According to r²SCAN, the (10-12) InGaTeO$_{6}$ surface [P-31c] has a VBM depth below vacuum of 7.22 eV.
At the r2SCAN+U with 1 eV on Co level, the (001) LiCoP$_{2}$O$_{7}$ surface [P2$_{1}$] (on: anion, u: Co 1) shows an energy of adsorption E$_{ad}$ of H bound to an anion of -2.31 eV.
At the optB86b-vdW level, BiInS [C2/m] shows a formation energy per atom of -0.33 eV per atom.
According to r²SCAN, Sc$_{6}$Ni$_{15}$Si$_{7}$ [R3m] (remark: the magnetic order is undecided) has a magnetization M of 0.02 μB/atom.
According to r2SCAN+rVV10, ZnBeSe$_{2}$ [P-4m2] has a compression modulus of 74 GPa.
At the r²SCAN level, Ta2WN3 [P-62m] shows a magnetization M of 0.00 μB/atom.
According to r²SCAN, YSbO$_{3}$ [P2$_{1}$/c] has a low-frequency dielectric constant of 9.9.
At the r²SCAN level, Y$_{7}$AmB$_{16}$ [P6/mmm] shows a mean atomic volume of 12.2 Å³/atom.
At the GGA-PBEsol level, ZrTc$_{4}$Ge$_{2}$ [P4$_{2}$/mnm] shows a formation energy per atom of -0.37 eV per atom.
At the PBE0 level, Ga$_{7}$TcSi$_{8}$O$_{28}$ [P1] (remark: the magnetic order is undecided) shows a largest atomic magnetic moment of 2.19 Bohr magnetons and a saturation magnetisation μ_0M_s of 0.09 T.
According to HSE, Bi$_{5}$HgO$_{5}$(NO$_{3}$)$_{4}$F$_{3}$ [P1] has a calculated direct gap E$_{g}$^dir of 3.54 eV and a calculated band-gap energy (incl. SOC) of 2.92 eV.
According to r²SCAN, Cu$_{2}$Nb$_{3}$O$_{10}$ [P2$_{1}$/c] has a largest atomic magnetic moment of 0.87 Bohr magnetons, a saturation magnetisation μ_0M_s of 0.21 T, an absolute value of the spin polarization at E$_{F}$ of 100 % and a ferromagnetic stabilization energy relative to the lowest competing magnetic order of 6 meV per magnetic atom.
According to r²SCAN, Hf$_{2}$W$_{3}$Re [R-3m] has a mean atomic volume of 17.9 Å³/atom.
In the lab, W (Im-3m) shows a shear modulus of 160 GPa (isotropic-solid value). In the lab, W (bcc, Im-3m) shows a Young's modulus of 410 GPa. According to r²SCAN, W [Pm-3n] has an elastic shear modulus of 144 GPa and a Young's modulus E of 375 GPa.
At the r2SCAN+rVV10 level, LiZn6IO4F12 [Pmmm] shows an elastic shear modulus of 37 GPa and a Young's modulus E of 100 GPa.
When CdZn3Se4 (alloy, F-43m) is measured, the band gap is 2.46 eV (film, 15 K, photoluminescence). According to HSE, CdZn$_{3}$Se$_{4}$ [P-43m] has a calculated direct gap E$_{g}$^dir of 2.16 eV.
At the an estimate of Ce³⁺'s light (r2SCAN+U ΔSCF and a learned potential's force constants) level, NaBa$_{4}$B$_{3}$N$_{6}$ [Im-3m] shows an estimated Stokes shift for trivalent cerium of 0.27 eV and an estimated PL linewidth of each Ce(III) doublet component at T = 300 K of 212 meV.
At the HSE06, as a correction to r2SCAN level, the (110) Gd$_{2}$MgZrO$_{6}$ surface [Ibca] (remark: from the mean of two faces 1.3 eV apart) shows an EA (HSE06) of 1.22 eV and an ionization potential from the HSE06 hybrid functional of 6.32 eV.
At the r2SCAN+rVV10 level, LiGeSi3As4 [Cm] shows a ρ of 3.52 g/cm3, a formation energy with respect to competing phases of 28 meV atom⁻¹ and an E$_{coh}$ of 3.79 eV per atom.
At the r2SCAN+rVV10 level, the (11-20) ScGaTeO$_{6}$ surface [P321] (remark: from the mean of two faces 0.5 eV apart) shows a semilocal ionisation potential IP = E$_{vac}$ − E$_{V}$ of 7.78 eV and a semi-local DFT electron affinity (EA) of 3.83 eV.
At the HSE06, as a correction to r2SCAN+rVV10 level, the (0001) Na$_{2}$BaBi$_{3}$TcO$_{13}$ surface [R3] shows an ionization potential from the HSE06 hybrid functional of 7.00 eV and an EA (HSE06, most stable surface) of 4.88 eV.
At the r2SCAN+U level, MnAs$_{2}$O$_{6}$ [P-31m] shows a ρ of 5.29 g/cm3 and a formation energy with respect to competing phases of -57 meV atom⁻¹.
According to r²SCAN, the (103) La$_{3}$SnC surface [Pnma] has a work function of 2.92 eV.
According to HSE, Ba$_{5}$Ca$_{3}$Te$_{8}$ [R-3m] has a calculated direct gap E$_{g}$^dir of 2.16 eV and a calculated band-gap energy (incl. SOC) of 1.87 eV.